Calculated properties

Q: What does r²SCAN give for CoNi7Pt13Cu4Au3 in P4mm?
A: The ΔHf is -0.1 eV per atom.

Task: estimate the r²SCAN result for MgIn10Se10S6 in #8.
Answer: net spin moment 0.0 Bohr magnetons per atom

Q: What does r²SCAN give for the (112) surface of SrNi2B2C in I4/mmm (no spin)?
A: The E_surf is 1.1 J/m^2.

Task: estimate the r²SCAN result for TiV2Tc2Co in #65.
Answer: atomic volume 13 Å³/atom

Q: What does r²SCAN give for the (10-11) face of Hf2RhPdSnAs in #160 (remark: may be polar)?
A: The E_surf is 1.8 J/m^2.

Q: What does r²SCAN give for Sc3Al in #221?
A: The theoretical density is 3.07 g/cm3, the energy relative to competing phases is 35 meV/atom, the cohesive energy per atom is 4.18 eV per atom and the total DOS at the Fermi energy is 0.79 per eV per atom.

Task: estimate the r²SCAN+rVV10 result for the (210) surface of RhTe2 in Pa-3.
Answer: work function 4.8 eV

Q: What does HSE06+D3 give for MoTe2 in P63/mmc?
A: The ΔHf is -0.3 eV per atom.
Measurements on MoTe2 (P21/m) find a formation enthalpy of -84 kJ/mol (powder, 298.15 K, quoted from O'Hare and Hope).

Task: estimate the r²SCAN+U result for PrBi8Fe7(BO3)16 in #146.
Answer: theoretical density 5.86 g/cm3 and energy relative to competing phases 23 meV/atom

Q: What does r²SCAN give for the (110) face of CaCu2O4 in #88?
A: The E_surf is 1.5 J/m^2.

Task: estimate the r²SCAN+D4 result for CuGa2O3(OH) in #14.
Answer: K0 146 GPa

Q: What does HSE06 give for La2W2O9 in #2?
A: The calculated band gap is 4.5 eV.

Task: estimate the r²SCAN result for the (021) surface of CuSi2N3 in Cc (remark: may be polar).
Answer: E_surf 2.2 J/m^2

Task: estimate the r²SCAN+rVV10 result for the (0001) face of Sc6S7 in #147.
Answer: E_surf 0.4 J/m^2

Task: estimate the r²SCAN result for Fe3Ir2 in C2/m.
Answer: K0 223 GPa

Task: estimate the HSE06 without dispersion (on r²SCAN+D4's structures) result for ZrBi3 in #11 (scheme: MBD-FI, parts: layers).
Answer: E_exf (HSE06, no dispersion) 12.5 meV/Å²